Simulation summary

Sc2In3YSb6 (P3m1, #156); MACE-MPA-0 (machine-learned potential) (remark: without LO-TO splitting); highest-frequency Γ mode without LO–TO splitting 191 cm^-1
Pb4CdTe5 (C2/m); GGA-PBEsol; formation energy -0.34 eV atom⁻¹
Ti (R-3m, #166), -0.8% uniaxial deformation along [1-100]; AM05; calculated band gap 0.00 eV [experiment: unstrained Ti (P63/mmc): band gap = 0 eV (a metal, no gap)]
rutile VO2; SCAN; magnetization M 0.33 μB/atom
Ca2Co3As4 (P4mm, #99); mBEEF; formation energy -0.66 eV atom⁻¹
MgBi2O6 (P-31m); r²SCAN; volume per atom 12.9 Å³ per atom
Hf8Zn (I4/mmm, #139); PET-OMat-S (machine-learned potential) (remark: without LO-TO splitting); highest-frequency Γ mode without LO–TO splitting 139 cm^-1
C18H12N2Se2 (P-1); rVV10; density of electronic states g(E) within roughly 0.4 eV on either side of the Fermi level 0.059 states/eV per atom
Y5N (R-3m, #166), -0.75% uniaxial deformation along [1-100]; GGA-PBEsol; density of electronic states g(E) within roughly 0.2 eV on either side of the Fermi level 1.028 states/eV per atom; strain-induced change in total energy 0.444 meV/atom; uniaxial tensile stress (negative in compression) -0.737 GPa
TaAsSe (Immm, #71); r²SCAN; volume per atom 18.9 Å³ per atom
InAl3STe5 (Cm), at 4.5 GPa; rMS-RPBEl (remark: doubtful); directionally averaged hole effective mass (harmonic mean) 0.685 m₀
C17H10FN3O2 (P-1, #2); evGW0@r2SCAN; calculated band gap 4.35 eV
Ti5Co6Ni (Immm), at 4.5 GPa; EAM (force field); volume per atom 13.3 Å³ per atom
Sr4Li3AgTe4F4 (I-42m, #121), -2% uniaxial deformation along [110]; HSE06; calculated band gap 3.22 eV
TaRu4Au (F-43m, #216), lattice parameters set to TaFe4Au values; LDA; density of electronic states g(E) within roughly 0.2 eV on either side of the Fermi level 0.955 states/eV per atom
Ag3PSe4 (P-43m, #215); SG4; density of electronic states g(E) within roughly 0.2 eV on either side of the Fermi level 0.177 states/eV per atom; G_Hill 10.18 GPa; VRH Young's modulus 28.80 GPa; C11 64.38 GPa; C12 52.19 GPa; C44 14.36 GPa
Ni2SiO4 (Fd-3m), -1% uniaxial strain along [111]; MVS; largest local spin magnetic moment μ_spin 1.672 μB [experiment: Ni2SiO4 (Pnma): ordered moment = 2.08 μB (for Ni, the larger of two sites' moments, at 2 K, by neutron diffraction, on a powder)]
Pb2SiTeSe3 (P21/m, #11), lattice parameters set to Ba2SiTeSe3 values; GGA-PBEsol; calculated band gap 0.84 eV
In2Al4As3P3 (P3m1, #156), +0.75% (0001) biaxial strain; PET-OMAD-S (machine-learned potential); volume per atom 23.5 Å³ per atom
Cs2GeClBr3 (Immm, #71), -3% (001) biaxial strain; PET-OMAD-S (machine-learned potential); strain-induced change in total energy 10.60 meV/atom; mean in-plane stress σ_∥ (positive = tensile) -1.704 GPa
HfSnSe2Te2 (P3m1, #156); MS2; density of electronic states g(E) within roughly 0.4 eV on either side of the Fermi level 0.235 states/eV per atom
DyInSe2 (R-3m); MACE-MPA-0 (machine-learned potential); incompressibility 32 GPa
C6H8S4 (P1, #1), at 4 GPa; LDA; calculated direct gap E_g,dir 1.884 eV
YRu2Cu3 (P6/mmm, #191); PET-OMat-S (machine-learned potential); G_Hill 46.67 GPa; VRH Young's modulus 125.7 GPa; C11 189.7 GPa; C12 142.5 GPa; C13 71.01 GPa; C33 280.7 GPa